Calculations on chalcopyrite lithium gallium telluride with revPBE yield a cell length a of 6.494 Å and a cell length c of 12.094 Å. Measurements on it find a = 6.338, c = 11.701 Å (chalcopyrite, 300 K, powder XRD).
Calculations on argyrodite Ag8GeS6 with PBE+D3 yield a cell length a of 15.028 Å, a cell length b of 7.357 Å and a cell length c of 10.522 Å. Measurements on it find a = 15.147, b = 7.469, c = 10.584 Å (powder X-ray diffraction, on the paper's own axes).
Calculations on CsCl-type IrAl with rVV10 yield a cell length a of 3.037 Å. In experiments on it, a = 2.987 Å.
With vdW-DF3-opt2, we obtain for B2 ruthenium aluminide a cell length a of 2.988 Å. Measurements on RuAl (Pm-3m) find a = 2.992 Å (quoted from Fleischer et al.).
With vdW-DF-cx, we obtain for α-Al2O3 in R-3c a cell length a of 4.786 Å and a cell length c of 13.041 Å. As measured, it has a = 4.758, c = 12.991 Å (α).
With B3LYP, we obtain for Bi2ZnB2O7 in Pba2 a cell length a of 10.965 Å, a cell length b of 11.179 Å and a cell length c of 4.947 Å. Experiment gives Bi2ZnB2O7 (Pba2) a = 10.823, b = 11.016, c = 4.884 Å (293 K, diffraction, on the paper's own axes).
With RPBE, we obtain for spinel MnCr2S4 in Fd-3m a cell length a of 10.199 Å. In experiments on it, a = 10.07 Å (spinel).
With r2SCAN, we obtain for tetragonal Na3WO4Cl in P4/nmm, no. 129 a cell length a of 7.453 Å and a cell length c of 5.296 Å. Experimentally, it has a = 7.518, c = 5.36 Å (293 K, diffraction).
Calculations on half-Heusler TiNiSb with r2SCAN yield a cell length a of 5.920 Å. Experimentally, it has a = 5.878 Å (diffraction).
Calculations on paraelectric antimony sulfide iodide with revPBE+D3 yield a cell length a of 8.305 Å, a cell length b of 4.046 Å and a cell length c of 9.915 Å. Experiment gives it a = 8.52, b = 4.1, c = 10.13 Å (diffraction, on the paper's own axes).
Calculations on cubic SmRh2 in Fd-3m, no. 227 with r²SCAN-L yield a cell length a of 7.606 Å. Experimentally, it has a = 7.54 Å (diffraction).
With LDA, we obtain for chalcopyrite zinc tin arsenide a cell length a of 5.782 Å and a cell length c of 11.618 Å. When ZnSnAs2 (I-42d) is measured, a = 5.851, c = 11.704 Å (chalcopyrite, 298 K).
Calculations on rhombohedral KBO2 (potassium metaborate) in R-3c, no. 167 with rev-vdW-DF2 yield a cell length a of 12.795 Å and a cell length c of 7.168 Å. In the lab, KBO2 (R-3c) shows a = 12.76, c = 7.34 Å (diffraction).
Calculations on full-Heusler Co2FeGa with PBE yield a cell length a of 5.720 Å. Experimentally, it has a = 5.737 Å.
With PBE, we obtain for rhombohedral K3B6O10Br in R3m, no. 160 a cell length a of 10.203 Å and a cell length c of 9.070 Å. Experimentally, it has a = 10.125, c = 8.869 Å (296 K, diffraction).
Calculations on paramelaconite (Cu4O3) with HSE06+D3 yield a cell length a of 5.751 Å and a cell length c of 9.841 Å. In the lab, Cu4O3 (I41/amd) shows a = 5.837, c = 9.932 Å.
Calculations on Heusler Ru2MnSi in Fm-3m, no. 225 with PBEsol yield a cell length a of 5.846 Å. When it is measured, a = 5.887 Å (powder).
With SCAN, we obtain for alpha-ThC2 in C2/c a cell length a of 6.729 Å, a cell length b of 4.240 Å, a cell length c of 6.725 Å and a ∠(a, c) of 103.38 degrees. When it is measured, a = 6.691, b = 4.231, c = 6.744 Å (monoclinic C2/c, powder, on the paper's own axes).
Calculations on orthorhombic Rb2CuCl4 (rubidium tetrachlorocuprate) in Cmce, no. 64 with AM05 yield a cell length a of 15.650 Å, a cell length b of 7.221 Å and a cell length c of 7.223 Å. Experimentally, it has a = 15.534, b = 7.197, c = 7.187 Å (diffraction, on the paper's own axes).
Calculations on hexagonal Cs3As (caesium arsenide) in P63cm, no. 185 with r2SCAN yield a cell length a of 10.892 Å and a cell length c of 11.290 Å. Experimentally, it has a = 10.783, c = 11.147 Å (single crystal, 293 K, single-crystal X-ray diffraction).
Calculations on tetragonal TeI4 (tellurium tetraiodide) in I41/amd, no. 141 with PBEsol yield a cell length a of 16.796 Å and a cell length c of 11.663 Å. Experimentally, it has a = 16.12, c = 11.2 Å (tetragonal, X-ray diffraction).
Calculations on ZnMn2O4 in I41/amd with vdW-DF2 yield a cell length a of 5.835 Å and a cell length c of 9.615 Å. When it is measured, a = 5.72, c = 9.245 Å (hetaerolite).
Calculations on YbCl2 in Pbca with LDA yield a cell length a of 6.438 Å, a cell length b of 12.496 Å and a cell length c of 6.716 Å. Experimentally, YbCl2 (Pbca) has a = 6.7, b = 13.18, c = 6.96 Å (diffraction, on the paper's own axes).
With PBE+U, we obtain for rutile ferrous fluoride a cell length a of 4.802 Å and a cell length c of 3.353 Å. As measured, it has a = 4.679, c = 3.304 Å (rutile).